{"compound": "K2NiF4-type Ca2GeO4", "space_group": "I4/mmm", "method": "PET-MAD-S 1.6 (machine-learned potential)", "V/N [Å^3/atom]": 12, "measured": "Ca2GeO4 (Pnma): volume = 14.46 Å³/atom (295 K, diffraction)"}
{"compound": "MgAg2", "space_group": "Immm, #71", "system": "uniaxially strained by -1.5% along [001]", "method": "LDA", "V/N [Å^3/atom]": 17}
{"compound": "orthorhombic indium monosulfide", "method": "WC", "V/N [Å^3/atom]": 23, "measured": "volume = 23.29 Å³/atom (diffraction)"}
{"compound": "HgMnSi", "space_group": "F-43m, #216", "system": "constrained to the AuMnSi lattice", "method": "SevenNet-l3i5 (machine-learned potential)", "remark": "without LO-TO splitting", "maximum zone-center phonon frequency (no LO-TO splitting) [cm⁻¹]": 223}
{"compound": "Na2PtO6", "space_group": "R-3, #148", "method": "PET-OMat-S (machine-learned potential)", "remark": "without LO-TO splitting", "maximum zone-center phonon frequency (no LO-TO splitting) [cm⁻¹]": 774}
{"compound": "PbSiCTe", "space_group": "R3m, #160", "method": "LDA", "remark": "without LO-TO splitting", "maximum zone-center phonon frequency (no LO-TO splitting) [cm⁻¹]": 919}
{"compound": "WTa3O8", "space_group": "Pmmm, #47", "system": "uniaxially strained by +0.8% along [100]", "method": "PBE", "lattice constant a [Å]": 2.868, "b [Å]": 7.046, "unit cell dimension c [Å]": 7.060, "crystal density [g cm⁻³]": 9.946, "⟨dNN⟩ [Å]": 2.023, "d_min(Ta–first shell) [Å]": 2.018}
{"compound": "RbSnClI2", "space_group": "P4/mmm, #123", "system": "at 4 GPa", "method": "PBE", "V/N [Å^3/atom]": 37}
{"compound": "Al3GaN4", "space_group": "P3m1", "method": "PBE+D3", "calculated min. direct gap [eV]": 3.135, "measured": "Al0.75Ga0.25N (alloy, wurtzite, P63mc): band gap = 5.25 eV (film, 300 K, deep-UV photoluminescence)"}
{"compound": "CsCl-type SiCo", "space_group": "Pm-3m", "method": "r2SCAN", "V/N [Å^3/atom]": 11}
{"compound": "NaCl-type tin monosulfide", "method": "PET-OMAD-S (machine-learned potential)", "remark": "without LO-TO splitting", "maximum zone-center phonon frequency (no LO-TO splitting) [cm⁻¹]": 44}
{"compound": "gallium telluride", "system": "sheet", "method": "r2SCAN", "remark": "doubtful", "directionally averaged hole effective mass (harmonic mean) [m₀]": 1.971}
{"compound": "CaNi5", "space_group": "P6/mmm, #191", "method": "PBEsol", "crystal density [g cm⁻³]": 6.995, "⟨dNN⟩ [Å]": 2.462, "lattice constant a [Å]": 4.853, "unit cell dimension c [Å]": 3.882, "mean distance between the calcium site and the 18 closest atoms [Å]": 3.006, "measured": "density = 6.5 g/cm³, a = 4.955, c = 3.941 Å (CaCu5 type, standard hexagonal setting; source lists sixfold axis as a)"}
{"compound": "grattarolaite (Fe3PO7)", "method": "PBEsol+U", "remark": "not the ground state", "maximum atom-resolved spin moment [μ_B]": 4.240, "measured": "ordered moment = 4.3 μB (rhombohedral, non-centrosymmetric, powder, for Fe)"}
{"compound": "Pb2SbTaO6", "space_group": "Amm2, #38", "method": "PBEsol", "enthalpy of formation [eV atom⁻¹]": -1.7}
{"compound": "8H-silicon carbide", "space_group": "P6_3mc, #186", "system": "-0.8% equibiaxial strain in (0001)", "method": "PBE", "lattice constant a [Å]": 3.075, "unit cell dimension c [Å]": 20.31, "crystal density [g cm⁻³]": 3.202, "⟨dNN⟩ [Å]": 1.887, "d_min(Si–first shell) [Å]": 1.886, "maximum first-shell Si–neighbour separation r_max [Å]": 1.904, "measured": "unstrained SiC (4-layer polytype, P63mc): density = 3.19 g/cm³ (ceramic, sintered, mixed 4H/6H, powder with 0.22 wt% O); unstrained SiC (8H, P63mc): a = 3.079, c = 20.147 Å (300 K)"}